DFT results

monoclinic NiCo2Se4 by DFT (r2SCAN) -> net magnetic moment μ 0.00 μ_B/atom
SrHf2O4F2 [Pbcn] by r2SCAN+rVV10 -> atomic volume 12.6 A^3/atom
Cs3MnFeS4 [P1] by DFT-PBE -> computed lowest direct bandgap 0.90 eV
Zr2Te3Cl4 [Cm] by r2SCAN+rVV10 -> formation energy -1.54 eV atom⁻¹
zirconium(I) bromide [R-3m] by r2SCAN+rVV10 -> exfoliation energy 17.4 meV/Å², isolated-layer ionization energy IE (work function if metallic) 3.51 eV, net sheet magnetisation of a free-standing layer 0 μB per nm², computed Eg(monolayer) − Eg(bulk) 0.00 eV, vacuum level offset ΔE_vac between the two sides of an isolated layer 0.00 eV
Rb2CuInCl6 [I4/mmm] by r2SCAN+rVV10 -> formation energy -1.67 eV atom⁻¹
UNi2 [Fd-3m] by DFT (r2SCAN) -> atomic volume 14.4 A^3/atom; vs lab value: UNi2 (P63/mmc): volume = 14.69 Å³/atom (diffraction)
KCaAs [P-6m2] by r2SCAN+rVV10 -> computed lowest direct bandgap 0.44 eV
PdBi [R3] by DFT (r2SCAN) -> net magnetic moment μ 0.00 μ_B/atom
V3Fe2SiC3 [P4/mmm] by DFT (r2SCAN) -> formation energy -0.40 eV atom⁻¹
KCrIrAs2 [I-4m2] by DFT (r2SCAN) -> largest atomic magnetic moment 2.75 μ_B, Js 0.00 T, magnitude of the spin polarization at the Fermi level 0.0 %, E(lowest non-FM order) − E(FM) -6 meV per magnetic atom
Sr2LuTaO6 [C2/m] by DFT (r2SCAN) -> density 7.52 g cm⁻³, energy relative to competing phases 6 meV per atom, cohesive energy Ec 6.74 eV atom⁻¹
CsHgBr3 [P63/mmc] by DFT (r2SCAN) -> net magnetic moment μ 0.00 μ_B/atom
CsCl-type caesium auride by DFT (r2SCAN) -> atomic volume 39.0 A^3/atom; vs lab value: volume = 38.60 Å³/atom (293 K, diffraction)
CoTi3S6 [R-3], double counting: fixed, kelvin: 600 by PBEsol+DMFT at 600 K with a fixed double counting, paramagnetic -> DMFT-calculated electronic gap of the paramagnet 0.0 eV, maximum single-axis long-lived local moment of the paramagnetic phase from DMFT 1.4 μ_B, max. local √⟨m_z²⟩ (DMFT) 1.77 μ_B; vs lab value: Co0.3333TiS2 (alloy): band gap = 0 eV (a metal, no gap)
FeSc2CrN4 [C2] by r2SCAN+rVV10 -> net magnetic moment μ 0.00 μ_B/atom
YPtIn [P-62m], compare: mixture by RPBE -> RPBE equilibrium volume 22.64 A^3/atom, energy of formation E_f at the RPBE level -0.981 eV atom⁻¹
UVO5 [P2221] by r2SCAN+rVV10 -> average voltage vs. Li down to 0.05 V 0.88 V, Li storage capacity down to 0.05 V 726 mAh/g, volume expansion on discharge to 0.05 V vs. Li metal 65 %
lead orthoarsenate [C2] by DFT (r2SCAN) -> atomic volume 15.4 A^3/atom; vs lab value: Pb3(AsO4)2 (P21/c): volume = 15.04 Å³/atom (diffraction)
BeB11C3 [Cm] by DFT (r2SCAN) -> density 2.56 g cm⁻³, cohesive energy Ec 6.41 eV atom⁻¹
ThOI [R-3m] by r2SCAN+rVV10 -> density 7.91 g cm⁻³, cohesive energy Ec 6.29 eV atom⁻¹
YTiB4 [Pbam] by DFT (r2SCAN) -> largest atomic magnetic moment 0.20 μ_B, magnitude of the spin polarization at the Fermi level 2 %
MnTiCl5 [I41/a] by r2SCAN+U -> formation energy -1.77 eV atom⁻¹
LiClO4·H2O [P1] by G0W0 from r2SCAN -> smallest direct quasiparticle gap from G0W0 on top of r2SCAN 10.45 eV, minimum direct gap minus fundamental gap from G0W0 on top of r2SCAN 0.14 eV